DFT results

## Cd3Te2Se (Cm)
WC results
enthalpy of mixing ΔH_mix from the R3m end members CdSe and CdTe: 11.48 meV/atom

## orthorhombic V5Fe (Cmmm, No. 65)
r2SCAN meta-GGA results
calculated density: 6.871 g cm⁻³
nearest-neighbor distance averaged over all atoms: 2.500 Å
unit cell dimension a: 4.149 Å
lattice parameter b: 8.834 Å
c-axis lattice parameter: 4.095 Å
mean Fe-site bond distance (CN = 8): 2.511 Å

## Al2NP (R3m), -3.6% biaxial strain in the (0001) plane
SCAN+rVV10 results
strain-induced change in total energy: 31.88 meV/atom
average in-plane stress (σxx + σyy)/2 (tensile > 0): -9.256 GPa

## CdSbP (I212121)
SCAN results
remark: doubtful: it includes the strain energy of another functional's geometry
ΔEf: 0.0 eV per atom

## tetragonal ZrTi2AlB (P4/mmm, No. 123)
HSE06 hybrid DFT results
remark: without LO-TO splitting
maximum zone-center phonon frequency (no LO-TO splitting): 703 cm^-1

## tetragonal Mg4La2AlInO2 (I4/mmm, No. 139)
GGA-PBEsol results
remark: without LO-TO splitting
maximum zone-center phonon frequency (no LO-TO splitting): 431 cm^-1

## orthorhombic V2NbSb (Ama2, No. 40)
SevenNet-0 (machine-learned potential) results
VRH shear modulus G: 44.31 GPa
VRH-averaged elastic modulus E: 120.0 GPa
Poisson's ratio (Voigt–Reuss–Hill average): 0.354
vL (polycrystal): 4.955 km/s
polycrystalline transverse sound velocity: 2.357 km/s
θD from elastic constants: 310.2 K

## orthorhombic TiIr (Cmmm, No. 65), -0.75% biaxial strain in the (001) plane
GAM results
min. optical phonon freq. at Γ (imag. as negative): 94.93 cm^-1

## tetragonal Na2HgSe2 (I4/mmm, No. 139)
GW (G0W0@r²SCAN) results
calculated minimum direct band gap: 3.165 eV

## tetragonal V5RuGa2 (P-4m2, No. 115)
PET-OMAD-S (machine-learned potential) results
V/N: 13 Å^3/atom

## BN (F-43m), +3.6% uniaxial strain along [111]
DD-RSH-CAM results
calculated minimum direct band gap: 10.45 eV
experimental value: BN (hexagonal (h-BN), P63/mmc): smallest direct gap 6.45 eV (film, doped, 300 K, photocurrent excitation spectroscopy)

## tetragonal ZnBiO2I (I4mm, No. 107)
MACE-MPA-0 (machine-learned potential) results
remark: without LO-TO splitting
maximum zone-center phonon frequency (no LO-TO splitting): 499 cm^-1